First-principles data

r2SCAN run on InSb (Cmcm, #63), biaxial ε∥ = +3.6%, (010) plane finished: a = 6.294 Å, cell parameter along the b axis = 6.045 Å, c = 19.08 Å, crystal density = 6.493 g cm⁻³, mean nearest-neighbor separation = 2.971 Å, largest Sb–ligand distance in the first coordination shell = 4.317 Å [measured: unstrained InSb (zincblende, F-43m): density = 5.8 g/cm³ (300 K)]
r2SCAN run on CdS (P4₂/mnm, #136) finished: a = 7.129 Å, c = 4.197 Å, crystal density = 4.500 g cm⁻³, mean nearest-neighbor separation = 2.516 Å, average bond length from S to its 4 closest atoms = 2.550 Å [measured: CdS (P63mc): density = 4.87 g/cm³]
PBEsol run on rutile HfO₂ finished: a = 4.811 Å, c = 3.198 Å, crystal density = 9.444 g cm⁻³, mean nearest-neighbor separation = 2.076 Å, average bond length from Hf to its 6 closest atoms = 2.077 Å [measured: HfO2 (tetragonal, P42/nmc): density = 10 g/cm³]
r2SCAN+D3(BJ) run on Al2S3 (C2/m), -1% biaxial strain in the (001) plane finished: a = 13.20 Å, cell parameter along the b axis = 3.642 Å, c = 9.231 Å, crystal density = 2.270 g cm⁻³, mean nearest-neighbor separation = 2.209 Å, shortest center-to-vertex distance in the S coordination polyhedron = 2.165 Å [measured: unstrained Al2S3 (hexagonal, P63mc): density = 2.37 g/cm³]
r2SCAN run on MgRu₂V (P4/mmm, #123) finished: a = 2.997 Å, c = 6.268 Å, crystal density = 8.182 g cm⁻³, mean nearest-neighbor separation = 2.594 Å
r2SCAN run on In (I4/mmm), +1% uniaxial strain along [001] finished: a = 3.277 Å, c = 4.887 Å, crystal density = 7.265 g cm⁻³, mean nearest-neighbor separation = 3.277 Å, shortest center-to-vertex distance in the In coordination polyhedron = 3.277 Å, largest In–ligand distance in the first coordination shell = 3.368 Å [measured: unstrained In (face-centred tetragonal, I4/mmm): a = 4.594 Å (face-centred tetragonal cell), density = 7.3 g/cm³ (293 K)]
r2SCAN run on AgCu₃Ir (Cm, #8) finished: a = 4.641 Å, cell parameter along the b axis = 2.680 Å, c = 10.83 Å, crystal density = 12.22 g cm⁻³, mean nearest-neighbor separation = 2.584 Å, lattice angle β of the conventional cell = 98.22 deg
r2SCAN run on C₄NbTaTi₂ (Pmmm, #47) finished: a = 3.118 Å, cell parameter along the b axis = 4.399 Å, c = 6.239 Å, crystal density = 8.105 g cm⁻³, mean nearest-neighbor separation = 2.198 Å
r2SCAN run on BaCa₄Cd (P4/mmm, #123), biaxial ε∥ = -1.5%, (001) plane finished: a = 3.929 Å, c = 15.84 Å, crystal density = 2.786 g cm⁻³, mean nearest-neighbor separation = 3.622 Å, shortest center-to-vertex distance in the Cd coordination polyhedron = 3.316 Å, largest Cd–ligand distance in the first coordination shell = 3.316 Å
r2SCAN run on 4H-Ge, biaxial ε∥ = +3.6%, (112̄0) plane finished: a = 4.101 Å, c = 13.61 Å, crystal density = 4.985 g cm⁻³, mean nearest-neighbor separation = 2.484 Å, shortest center-to-vertex distance in the Ge coordination polyhedron = 2.484 Å, largest Ge–ligand distance in the first coordination shell = 2.548 Å [measured: unstrained Ge (4-layer polytype, P63/mmc): a = 3.99, c = 13.107 Å (powder X-ray diffraction refinement); unstrained Ge (diamond, Fd-3m): density = 5.32 g/cm³ (298 K)]
PBEsol run on CuLaSeTe (R3̄m, #166) finished: a = 4.604 Å, c = 34.10 Å, crystal density = 6.511 g cm⁻³, mean nearest-neighbor separation = 2.760 Å
r2SCAN run on As₆Ga₅In₃P₂ (R3m, #160), biaxial ε∥ = +0.8%, (0001) plane finished: a = 4.116 Å, c = 80.15 Å, crystal density = 5.101 g cm⁻³, mean nearest-neighbor separation = 2.475 Å, shortest center-to-vertex distance in the In coordination polyhedron = 2.556 Å, largest In–ligand distance in the first coordination shell = 2.639 Å